Calculated properties

In experiments on AgAlTe2 (I-42d), the volume is 29.31 Å³/atom (diffraction). We ran SevenNet-0 (machine-learned potential) on AgAlTe2 in P3m1 and found that its volume per atom is 32.1 A^3/atom.
Experiment gives Lu2O3 (Ia-3) a density of 9.4 g/cm³ (powder). We ran PBEsol on A-type Lu2O3 in P-3m1 and found that its unit cell dimension a is 3.563 Å, its c lattice constant is 5.718 Å, its crystallographic density Dx is 10.51 g/cm3, its average nearest-neighbor distance is 2.215 Å, its distance from lutetium to the closest atom in its first coordination shell is 2.144 Å and its largest Lu–ligand distance in the first coordination shell is 2.501 Å.
In experiments on MgS (Fm-3m), the bulk modulus is 78.9 GPa. When rock-salt magnesium sulfide is calculated with MACE-MPA-0 (machine-learned potential), the compression modulus is 75 GPa.
When TiSiC2 in P3m1, no. 156 (on the lattice of HfSiC2) is calculated with PBEsol, the computed smallest direct gap is 0.900 eV.
When Hf2Ti2CN3 in Cm is calculated with PBE, the computed electronic band gap is 0.00 eV.
We ran r2SCAN on AgCu2Co in P-6m2 (on the lattice of AgCu2Al) and found that its mean density of states in a window of roughly ±0.2 eV centred on EF is 0.529 states/eV per atom, its average electron speed at the Fermi level is 5.217 10⁵ m/s, its spin polarization around the Fermi energy is -42.21 % and its largest on-site spin moment is 2.027 μB.
When antiperovskite Sc3InN (-3% biaxial strain in the (001) plane) is calculated with PBE (remark: without LO-TO splitting), the maximum zone-center phonon frequency (no LO-TO splitting) is 536 cm⁻¹.
In the lab, unstrained ZrO2 (phase not stated) shows an electronic permittivity of 4.8 (refractive index squared), a refractive index of 2.19 and a size of the birefringence of 0.07. We ran PBEsol on anatase-type zirconia in I4_1/amd, no. 141 (-1% biaxial strain in the (001) plane) and found that its lowest zone-center optical phonon frequency (negative if imaginary) is 109.9 cm⁻¹, its relative permittivity εr (electronic contribution, averaged over directions) is 4.466, its zero-frequency electronic refractive index (directional average) is 2.113 and its refractive index difference ne − no is -0.051.
When ordered SnS0.5Se1.5 in P-3m1, no. 164 is calculated with PBE+D3(BJ), the harmonic mean of the directional hole effective masses is 0.654 mₑ.
We ran PBEsol on ordered Ta1.5Nb0.5O5 in Pm, no. 6 (at 20 GPa) and found that its computed smallest direct gap is 2.675 eV.
When SrLa2ZrO6 in P2_1/c, no. 14 is calculated with PBE (remark: doubtful: it includes the strain energy of another functional's geometry), the formation energy per atom is -3.27 eV atom⁻¹.
We ran LAK on cubic perovskite lanthanum aluminate and found that its lowest zone-center optical phonon frequency (negative if imaginary) is 168.2 cm⁻¹.